Calculated properties

| crystal | symmetry | system | functional | remark | result | experiment |
|---|---|---|---|---|---|---|
| BiTa2K3O9 | P-3m1, trigonal | - | WC | - | incompressibility 164 GPa | - |
| ε1-copper germanide | - | +1% biaxial strain in the (010) plane | r2SCAN meta-GGA | - | first-shell Ge bond distance (max.) 2.676 Å; lattice strain Δd/d0 of the (010) planes -1.212 % | - |
| La2NiPtZn | Cm | - | r2SCAN meta-GGA | - | DOS near EF (about ±0.4 eV) 0.723 states/eV per atom; frequency of the highest optical mode at Γ in the computed cell 169.5 cm-1; La2Ni2Zn–La2Pt2Zn mixing energy (Immm endmembers as reference) -8.758 meV/atom | - |
| Zn3STe2 | P6_3mc, hexagonal | - | PET-OMAD-S (machine-learned potential) | - | incompressibility 55 GPa | - |
| K4Au4SeS3 | Pm | - | DFT (PBEsol) | - | electron band mass 0.39 m0 | - |
| defect chalcopyrite manganese thiogallate | - | +1.5% biaxial strain in the (001) plane | r²SCAN+rVV10 | - | net magnetic moment μ 0.7 Bohr magnetons per atom | - |
| K2Li3I5 | C2/m | - | DFT-LDA | doubtful: this method may have relaxed the cell to another structure than the given one | volume per atom 31 Å^3/atom | - |
| B2 HfRh | - | - | AM05 | - | volume per atom 17 Å^3/atom | volume 16.80 Å³/atom (diffraction) |
| Cd3N | P-6m2, hexagonal | - | WC | - | DOS near EF (about ±0.2 eV) 0.534 states/eV per atom; average vF 4.729 10⁵ m/s | - |
| orthorhombic lanthanum tantalate | - | -1% uniaxial strain along [010] | SevenNet-0 (machine-learned potential) | - | volume per atom 14 Å^3/atom | unstrained LaTaO4 (Cmc21): volume 13.70 Å³/atom (diffraction) |
| HgCd2Mg2S5 | Imm2, orthorhombic | - | MACE-MPA-0 (machine-learned potential) | - | incompressibility 52 GPa | - |
| Al2Pd | Fm-3m, cubic | +6.75% shear strain between [110] and [001] | r2SCAN meta-GGA | - | DOS near EF (about ±0.2 eV) 0.367 states/eV per atom; average vF 10.83 10⁵ m/s; E(ε) − E(0) 9.557 meV/atom; shear stress τ 2.811 GPa | - |
| In2Ga2AsP2Sb | P2 | - | MACE-MPA-0 (machine-learned potential) | - | volume per atom 27 Å^3/atom | - |
| Al5Ta3 | Cmmm, orthorhombic | - | r2SCAN meta-GGA | - | formation enthalpy -0.3 eV/atom | - |
| MoHfS3Te | P3m1, trigonal | - | r²SCAN+rVV10 | - | DOS near EF (about ±0.2 eV) 0.184 states/eV per atom | - |
| Ge3S4Se2 | P3m1, trigonal | - | rVV10 | - | formation enthalpy -0.2 eV/atom | - |